Task: estimate the GFN1-xTB (tight binding) result for an atomically thin sheet of Mo3ReS8 (biaxially strained in plane by +2%).
Answer: calculated band gap 0.0 eV

Task: estimate the GGA-PBE result for ordered Mg$_{0.4}$Zn$_{0.6}$O in R3m, no. 160.
Answer: density 4.381 g/cm³, mean distance to the nearest neighbour 1.995 Å, lattice constant a 3.276 Å, lattice constant c 39.72 Å and mean distance from the O site to its 4 nearest neighbours 2.000 Å

Task: estimate the PET-OMat-S (machine-learned potential) result for TaTiSi$_2$ in Cmmm, no. 65 (-1% equibiaxial strain in (001)).
Answer: volume 15 Å³/atom

Task: estimate the GGA-PBE result for Hf$_3$Al$_3$C$_5$ in P6$_3$/mmc, no. 194 (+2% equibiaxial strain in (10$\bar{1}$0)).
Answer: density of states within about 0.4 eV of the Fermi level 0.086 states/eV per atom, energy relative to the unstrained cell 12.48 meV/atom and mean in-plane stress, positive in tension 8.127 GPa

Q: What does SevenNet-l3i5 (machine-learned potential) give for HfZrN2 in C2/m?
A: The energy relative to the C2/m order with 50% unlike pairs is -4.287 meV/atom.

Task: estimate the GGA-PBE result for Zr$_3$Al$_3$C$_5$ in P6$_3$/mmc, no. 194 (using the Ti$_3$Al$_3$C$_5$ cell parameters).
Answer: density of states within about 0.4 eV of the Fermi level 0.085 states/eV per atom

Task: estimate the DFT-LDA result for Bi4S3Te3 in Cm.
Answer: electron effective mass 0.33 m_e

Task: estimate the MACE-MPA-0 (machine-learned potential) result for Li$_2$TaNbS$_6$ in R3, no. 146.
Answer: lowest optical phonon at the zone centre (negative if imaginary) 44.97 cm⁻¹

Q: What does r²SCAN give for TeMoO$_6$ in P4/mbm, no. 127 (P = 5 GPa) (remark: doubtful)?
A: The hole mass (harmonic mean over directions) is 1.681 m_e.

Q: What does GGA-PBEsol give for Hf2P in P-62m?
A: The density is 12.33 g/cm³, the mean distance to the nearest neighbour is 2.666 Å, the lattice constant a is 7.021 Å, the lattice constant c is 3.672 Å and the mean distance from the Hf site to its first shell of neighbours is 2.865 Å.

Q: What does GGA-PBEsol give for MgZrH$_6$ in R$\bar{3}$m, no. 166?
A: The formation energy is -0.3 eV/atom.

Q: What does GGA-PBEsol give for NbRuCoAl in P4mm, no. 99 (+2% strain applied along the [001] axis)?
A: The density of states within about 0.2 eV of the Fermi level is 0.803 states/eV per atom, the mean Fermi velocity is 2.714 10⁵ m/s, the energy relative to the unstrained cell is 4.291 meV/atom and the uniaxial stress, positive in tension is 4.633 GPa.

Task: estimate the optB88-vdW result for delafossite PdCoO$_2$ in R$\bar{3}$m, no. 166 (P = 12 GPa).
Answer: density of states within about 0.2 eV of the Fermi level 0.158 states/eV per atom and mean Fermi velocity 5.313 10⁵ m/s

Task: estimate the HSE06@PBE result for In2GaYN4 in I-4.
Answer: calculated band gap 2.1 eV

Q: What does r²SCAN give for NaLaTi$_2$O$_6$ in Fm$\bar{3}$m, no. 225?
A: The energy relative to the P4/mmm structure is 34.61 meV/atom.

Q: What does r²SCAN give for Hf$_3$Ni$_2$Si$_3$ in Cmcm, no. 63 (+1.5% (001) biaxial strain, out-of-plane dimension fixed)?
A: The density of states within about 0.4 eV of the Fermi level is 0.446 states/eV per atom.

Q: What does GGA-PBE give for TiVCN in R3m, no. 160?
A: The calculated band gap is 0.0 eV.

In the lab, unstrained CuGaO2 (Pna21) shows a band gap of 1.47 eV (powder, diffuse reflectance absorption edge).
Q: What does GGA-PBE give for 2H-CuGaO2 in P63/mmc (-1% biaxial strain in the (0001) plane)?
A: The calculated smallest direct gap is 1.498 eV.

When MoTe2 (P63/mmc) is measured, the volume is 24.96 Å³/atom (diffraction).
Q: What does rev-vdW-DF2 give for 2H-MoTe2 in P63/mmc?
A: The volume is 25 Å³/atom.

Q: What does DFT-LDA give for Re$_2$MoO$_9$ in I4/mmm, no. 139 (I4/mmm atomic arrangement with 67% mixed pairs)?
A: The density of states within about 0.4 eV of the Fermi level is 0.178 states/eV per atom and the energy relative to the P4/mmm order is -11.41 meV/atom.

Q: What does PBE+U give for AuMnF$_4$ in I4/mcm, no. 140?
A: The largest spin moment on one atom is 4.670 μB.

Q: What does optB88-vdW give for gamma-P$_3$N$_5$ in Imm2, no. 44 (-3.6% [001] uniaxial strain, lateral dimensions fixed)?
A: The energy relative to the unstrained cell is 7.991 meV/atom and the uniaxial stress, positive in tension is -7.952 GPa.

Task: estimate the GGA-PBEsol result for WTaGeSi$_3$ in P4mm, no. 99 ([100], [001] shear strain component = +4.5%).
Answer: density of states at the Fermi level 0.225 states/eV per atom, energy relative to the unstrained cell 17.94 meV/atom and shear stress 8.920 GPa

Q: What does DFT-LDA give for an isolated sheet of WS$_2$?
A: The electron affinity is 4.1 eV.

Measurements on Ag2CO3 (P21/m) find a volume of 12.57 Å³/atom (diffraction).
Task: estimate the GGA-PBEsol result for monoclinic Ag$_2$CO$_3$.
Answer: volume 12 Å³/atom

When Cs2SnCl6 (Fm-3m) at ambient pressure is measured, the volume is 30.77 Å³/atom (diffraction).
Q: What does GGA-PBEsol give for vacancy-ordered double perovskite Cs$_2$SnCl$_6$ (P = 2 GPa)?
A: The volume is 27 Å³/atom.

Q: What does r²SCAN give for PdNi in P$\bar{3}$m1, no. 164?
A: The density of states within about 0.2 eV of the Fermi level is 1.472 states/eV per atom, the mean Fermi velocity is 2.498 10⁵ m/s, the spin polarisation near the Fermi level is -74.23 % and the largest spin moment on one atom is 0.874 μB.

Task: estimate the PBE+U result for Sr$_3$CoRuO$_6$ in C2/c, no. 15.
Answer: formation energy -2.4 eV/atom

Q: What does GGA-PBEsol give for Co$_3$NiSi$_4$ in R3, no. 146 (-2% equibiaxial strain in (11$\bar{2}$0))?
A: The volume is 10 Å³/atom.

Task: estimate the r²SCAN result for Cd2TeSe in Cm (+3% uniaxial strain along [010], other dimensions held).
Answer: hole mass (harmonic mean over directions) 0.233 m_e, energy relative to the unstrained cell 5.088 meV/atom and uniaxial stress, positive in tension 1.879 GPa

Task: estimate the rigid-ion Morse (force field) result for Mg5ZnO6 in C2/m (-1.5% biaxial strain in the (010) plane).
Answer: energy relative to the unstrained cell 4.692 meV/atom and mean in-plane stress, positive in tension -5.436 GPa

Q: What does GGA-PBEsol give for an isolated sheet of C (in-plane uniaxial ε = +4.8%, ⊥ shortest lattice translation, other dimensions kept constant) (remark: without LO-TO splitting)?
A: The highest zone-center phonon is 1491 cm-1.